crystal, space group, case, theory, remark, volume [Å³ per atom], measured
W3MoSe8, "P-6m2, No. 187", -2% biaxial strain in the (0001) plane, MACE-MPA-0+D3(BJ) (machine-learned potential), -, 19.9, -
Pt7Sb, "Fm-3m, No. 225", -, PBE, -, 16.2, -
In4Ga2P3As3, "Cm, No. 8", -, PET-OMat-S+D3(BJ) (machine-learned potential), -, 25.1, -
Zn2CdPb, "F-43m, No. 216", -, revPBE, -, 22.9, -
In5NP3As, "Imm2, No. 44", -, PET-OMat-S (machine-learned potential), -, 24.6, -
GdScFe4, "F-43m, No. 216", at 12 GPa, PBEsol, not the ground state, 13.2, -
Cs2CoSiO4, "Cmc21, No. 36", -, PBE+U, -, 19.4, volume = 18.46 Å³/atom (diffraction)
α-cristobalite germania, -, +2.4% biaxial strain in the (001) plane, PBE+D3(BJ), -, 15.1, unstrained GeO2 (P42/mnm): volume = 9.23 Å³/atom (diffraction)
MoReS2Se2, "P-6m2, No. 187", +1.5% uniaxial strain along [11-20], optB88-vdW, -, 19.5, -
Rb4Au7Sn2, "R-3m, No. 166", -, PBEsol, -, 29.8, volume = 29.88 Å³/atom (diffraction)
Ca2Mn3O8, "C2/m, No. 12", -, PBE+U, -, 12.0, volume = 11.53 Å³/atom (diffraction)
distrontium cuprate (Sr2CuO3), "Immm, No. 71", +1.5% uniaxial strain along [010], r2SCAN, -, 14.7, unstrained Sr2CuO3 (Immm): volume = 14.54 Å³/atom (diffraction)
Ga2AlSbAs2, Cm, -, PBEsol, -, 24.7, -
LaIr3Ge2, "P6/mmm, No. 191", -, r2SCAN+rVV10, -, 17.5, -
Sr2TiN2Br2, I4/mmm, -, PBE+rVV10L, -, 20.1, -
L1₁-ordered PtCu, -, -2% uniaxial strain along [0001], LDA, -, 12.9, -